Crystal	Symmetry	System	lab value	Theory	Remark	Result
Ca4TaNbN6	C2, monoclinic	-	-	GGA-PBEsol	-	calculated direct gap E_g,dir 1.268 eV
titanite-type CaGe2O5	C2/c, monoclinic	-	-	HSE06	-	calculated direct gap E_g,dir 4.635 eV
ScBiS3	R3c, rhombohedral	-1.6% uniaxial deformation along [1-100]	-	r2SCANh	-	calculated direct gap E_g,dir 2.443 eV; energy relative to the unstrained structure 1.226 meV per atom; uniaxial stress σ (positive in tension) -1.036 GPa
Cs3H2F	Immm, orthorhombic	under 1.5 GPa pressure	-	PBEsol+D3(BJ)	-	calculated direct gap E_g,dir 2.623 eV
Sn2CN4	Aea2	+1.2% uniaxial strain along [001]	-	DD-RSH-CAM	-	calculated direct gap E_g,dir 3.898 eV
CaGaH5	P21	+3% biaxial strain in the (001) plane, other dimensions held	-	HSE06	-	calculated direct gap E_g,dir 4.167 eV; energy relative to the unstrained structure 5.193 meV per atom; mean biaxial stress (tension positive) 2.405 GPa
zinc-blende SiGe	F-43m, cubic	+1% uniaxial deformation along [110], cell otherwise fixed	-	r²SCAN	-	calculated direct gap E_g,dir 1.983 eV
Rb2CaMgSb2	P-4m2, tetragonal	-	-	DD-r2SCANH	-	calculated direct gap E_g,dir 2.365 eV
SnWMoS6	Cm	+2% uniaxial strain along [010], other dimensions held	-	LDA	-	calculated direct gap E_g,dir 0.480 eV
In3Al2AsSb4	R3m, rhombohedral	-1% (10-10) biaxial strain	-	HSE06	-	calculated direct gap E_g,dir 0.296 eV
K2CaZnF6	Fm-3m	-	-	HSE06	-	calculated direct gap E_g,dir 8.082 eV; isotropic shear modulus μ (Hill approximation) 27.64 GPa; E_VRH 72.29 GPa; c11 116.4 GPa; c12 35.86 GPa; c44 21.40 GPa
CdSiF6	R-3, rhombohedral	biaxially strained by +2% in the (10-10) plane, cell otherwise fixed	-	DD-PBE0	-	calculated direct gap E_g,dir 11.58 eV
baddeleyite-type HfO2	-	-3.6% uniaxial deformation along [100]	unstrained HfO2 (monoclinic, P21/c): smallest direct gap 5.61 eV (powder, 300 K, diffuse reflectance)	r²SCAN	-	calculated direct gap E_g,dir 4.847 eV
B3N2P	Imm2, orthorhombic	-	-	HSE06	-	calculated direct gap E_g,dir 1.480 eV
Pb2CdS3	Immm	-	-	LDA (VWN)	-	calculated direct gap E_g,dir 1.135 eV
LiGeTaO5	C2/c, monoclinic	-	-	GGA-PBEsol	-	calculated direct gap E_g,dir 3.514 eV
GeSe2	C2221	-	GeSe2 (P21/c): band gap 2.5 eV (crystalline)	DD-r2SCANH	-	calculated direct gap E_g,dir 2.394 eV
Hf2VIrO8	Cmm2, orthorhombic	-	-	GGA-PBEsol	doubtful: the gap is so narrow that the bands may be crossed or inverted	calculated direct gap E_g,dir 0.124 eV
Cu2CdSiS2Te2	C2, monoclinic	-	-	DD-r2SCANH	-	calculated direct gap E_g,dir 1.729 eV
KGaGeSeS3	P1	-	-	LDA	-	calculated direct gap E_g,dir 2.285 eV
vacancy-ordered double perovskite Rb2SnCl6	-	+1% uniaxial deformation along [001]	unstrained Rb2SnCl6 (Fm-3m): optical gap 4.42 eV (powder, diffuse reflectance)	GW (G0W0 from HSE06)	-	calculated direct gap E_g,dir 5.642 eV
LuHTeSe	Pm, monoclinic	at the lattice parameters of YHTeSe	-	HSE06+D3	-	calculated direct gap E_g,dir 2.291 eV
K2ZnSiS4	I-4, tetragonal	-	-	HSE06	-	calculated direct gap E_g,dir 4.449 eV
KHI2	I4/mcm, tetragonal	-1.5% (001) biaxial strain	-	HSE06	-	calculated direct gap E_g,dir 4.718 eV; energy relative to the unstrained structure 1.487 meV per atom; mean biaxial stress (tension positive) -0.418 GPa